compound  space group  system  observed  theory  remark  result
MgZn<sub>4</sub>O<sub>5</sub>  R-3m  -  -  PBE  without LO-TO splitting  highest optical phonon frequency at Γ 568 cm⁻¹
orthorhombic tungsten molybdenum rhenium sulfide (WMo2ReS8)  Pmm2  uniaxial strain ∥ [001]: +1.5%, transverse dimensions constant  -  GFN1-xTB (tight binding)  doubtful: the average over energy may be far from the value at the Fermi level itself, and can even change the other way  average DOS within approximately ±0.4 eV of the Fermi level 0.228 states/eV per atom
HfZr<sub>2</sub>O<sub>6</sub>  C2  -1% uniaxial strain along [001]  -  PW91  doubtful  harmonic average of the effective mass of holes over crystal directions 2.171 mₑ
GeSi<sub>2</sub>N<sub>4</sub>  Pm  at 1.5 GPa  -  LDA  -  harmonic average of the effective mass of holes over crystal directions 1.090 mₑ
Sm  P63/mmc  -  Sm (rhombohedral, R-3m): ordered moment 0.1 μB (for Sm)  PBE  -  average DOS within approximately ±0.2 eV of the Fermi level 7.021 states/eV per atom; Fermi-surface average of v<sub>F</sub> 0.700 10⁵ m/s; degree of spin polarisation around E<sub>F</sub> 82.17 %; largest single-site spin moment (m<sub>max</sub>) 5.708 μ_B
Si3N2O3  Cmc21  on the lattice of Ge3N2O3  -  PBEsol  -  average nearest-neighbor distance 1.758 Å; average distance from the Si site to its first coordination shell 1.869 Å
hexagonal molybdenum phosphide  -  +2% biaxial strain in the (10-10) plane, other dimensions held  -  r2SCAN  -  lowest zone-center optical phonon frequency (negative if imaginary) 361.8 cm⁻¹
MgZn<sub>4</sub>S<sub>5</sub>  R3m  at 4 GPa  -  BLYP  -  theoretical bandgap 2.3 eV
Mg<sub>4</sub>STe<sub>3</sub>  P-4m2  +0.75% biaxial strain in the (001) plane  -  PET-OMat-S (machine-learned potential)  -  volume 31 Å^3/atom
Ta<sub>4</sub>WHfC<sub>6</sub>  P3m1  -  -  PET-OMAD-S (machine-learned potential)  -  volume 11 Å^3/atom
molybdenum disulphide (MoS<sub>2</sub>)  -  freestanding sheet  -  PBEsol  -  mean in-plane stiffness (2D Young's modulus) 134.5 N/m
Ba<sub>3</sub>ZrTi<sub>2</sub>O<sub>9</sub>  Cmm2  at 7.5 GPa  -  PBEsol  -  volume 13 Å^3/atom
In<sub>5</sub>GaSb<sub>6</sub>  C2/m  +3.6% shear strain between [010] and [001]  -  PET-OMat-S (machine-learned potential)  -  ΔE vs. the undeformed cell 0.222 meV per atom; shear stress component 0.050 GPa
vacancy-ordered double perovskite cesium tin(IV) chloride  -  -2% biaxial strain in the (110) plane  unstrained Cs2SnCl6 (vacancy-ordered double perovskite, Fm-3m): highest zone-centre phonon 308 cm⁻¹ (powder, Raman spectroscopy)  PET-OMAD-S (machine-learned potential)  without LO-TO splitting  highest optical phonon frequency at Γ 298 cm⁻¹
DyNiB4  I4/mmm  -  -  PBE  -  volume 10 Å^3/atom
Ge<sub>2</sub>SSe  -  freestanding sheet, +2.4% biaxial strain in its plane  -  HSE06@PBE  -  theoretical bandgap 2.0 eV
ScGe2SbTe5  P3m1  -  -  LDA  -  theoretical smallest valence-to-conduction band gap at the same k-point 0.449 eV
Hf2ZrTi2N5  Cm  +2.4% biaxial strain in the (010) plane  -  PBE  -  first-shell N bond distance (max.) 2.347 Å; strain component in the direction normal to (010) -1.075 %
PbSi11  P3m1  on the lattice of GeSi11  -  LDA  -  average DOS within approximately ±0.4 eV of the Fermi level 0.113 states/eV per atom
K2CaC2O6  R-3m  -3% biaxial strain in the (10-10) plane  -  LDA  -  ΔE vs. the undeformed cell 9.021 meV per atom; ⟨σ<sub>∥</sub>⟩ (tension positive) -3.938 GPa
Sn<sub>2</sub>SbPCl<sub>2</sub>  -  freestanding sheet  -  r2SCAN  -  electron effective mass m* 0.14 mₑ
W<sub>3</sub>AgS<sub>3</sub>  P6<sub>3</sub>/m  -  -  PET-MAD-S 1.6 (machine-learned potential)  -  lowest zone-center optical phonon frequency (negative if imaginary) 32.64 cm⁻¹
monoclinic zinc tungstate  -  -0.5% biaxial strain in the (001) plane  -  PBEsol  -  electron effective mass m* 1.36 mₑ
BaCaTi2O6  P4/mmm  +4.5% shear strain between [110] and [001]  -  PBEsol  -  average nearest-neighbor distance 2.076 Å; minimum distance from O to its nearest neighbors 1.895 Å; first-shell O bond distance (max.) 2.017 Å